Computed values

DFT (PBE) run on SnSi2 (space group Cm), neutral Sn vacancy, 30-atom cell finished: average outward relaxation of the first-neighbor shell around the defect = -0.385 Å, largest displacement of a host atom = 0.680 Å
PBE0 run on rutile MgF₂ (space group No. 136) finished: calculated band gap Eg = 10.15 eV; vs observed: band gap = 12.2 eV
DFT (PBE) run on SnInLa₄Ge₄ (space group No. 83), neutral La-site vacancy, supercell of 30 atoms finished: average outward relaxation of the first-neighbor shell around the defect = 0.031 Å, largest displacement of a host atom = 0.103 Å
DFT-LDA run on ordered In₁.₅Al₀.₅O₃ (space group No. 146), In-site Cd (site 1 of 3), 1/12 substitution finished: total magnetization of the cell = 0.999 μ_B, max. atomic spin moment ms = 0.121 μ_B
PBEsol+D3(BJ) run on argutite (GeO₂), (100) surface plane, d_slab = 4.4 Å finished: electron affinity χ = 5.75 eV
DFT (PBEsol) run on SiO₂ (space group No. 70), neutral Si-site vacancy, supercell of 36 atoms finished: total magnetization of the cell = 4 μ_B
MACE-MPA-0 (machine-learned potential) run on anatase-type ZrO2 (space group I41/amd), (100) surface, 8.1 Å film finished: E_surf = 0.76 J/m^2; vs observed: ZrO2 (amorphous): mean surface energy = 0.7 J/m² (surface enthalpy, derived from experimental data)
DFT (PBEsol) run on ordered In₀.₅Ga₀.₅S(100) surface (space group No. 31), d_slab = 7.5 Å finished: average nearest-neighbor distance = 2.334 Å, film thickness (nucleus to nucleus) = 6.187 Å, minimum nearest-neighbour distance = 2.224 Å
DFT (PBEsol) run on ordered Cd₀.₂₅Zn₀.₇₅S (space group No. 156), neutral interstitial S, supercell of 32 atoms finished: largest displacement of a host atom = 1.111 Å
rev-vdW-DF2 run on α-SnO (space group No. 129) finished: cell length a = 3.846 Å, c-axis length = 4.846 Å, calculated density = 6.242 g/cm³, average nearest-neighbor distance = 2.246 Å, mean interlayer distance = 4.846 Å; vs observed: a = 3.796 Å (litharge type (B10)), density = 6.45 g/cm³ (given as specific gravity)
WC run on MoSTe (space group No. 160), 2D slab, 4 monolayers finished: calculated band gap Eg = 0.00 eV
r2SCAN meta-GGA run on Ga₅Pd (space group No. 140) finished: cell length a = 6.428 Å, c-axis length = 9.918 Å; vs observed: a = 6.435, c = 9.987 Å (powder XRD)
LAK run on ordered Mg₀.₅Zn₀.₅O (space group No. 160), neutral O-site vacancy (next to 3 Mg and 1 Zn), 28-atom supercell, elemental reference states (remark: doubtful: it includes the strain energy of another functional's geometry) finished: E_form = 6.00 eV
MACE-MPA-0 (machine-learned potential) run on LaRu2Cd2B (space group P4/mmm), Ag substituting for Ru, 1 in 8 finished: energy of substitution = -0.23 eV
DFT (PBE) run on Al₄GeSiS₁₀ (space group No. 31), neutral S-site vacancy (site 5 of 8), 32-atom supercell, elemental reference states finished: E_form = 2.87 eV
AM05 run on Sc₇YN₈ (space group No. 12), N-site O (site 3 of 4), 12.5% O doping finished: mean density of states in a window of roughly ±0.4 eV centred on EF = 0.106 states/eV per atom